Computed values

crystal	symmetry	case	measured	method	remark	result
orthorhombic Al₈MoTi₃	No. 38	-	-	r²SCAN	-	heat of formation -0.41 eV/atom
anatase (O₂Ti)	-	-	hole mass 0.8 m_e (anatase, 298 K)	AM05	-	hole conductivity effective mass (directional harmonic mean) 1.428 m_0
YLuSe2F2	R-3m	-1.6% biaxial strain in the (0001) plane	-	HSE06@PBE	-	calculated energy gap 2.59 eV
cuprostibite (Cu₂Sb)	-	-	formation enthalpy -12 kJ/mol (thermochemical compilation)	r2SCAN+rVV10	doubtful: it includes the strain energy of another functional's geometry	heat of formation 0.02 eV/atom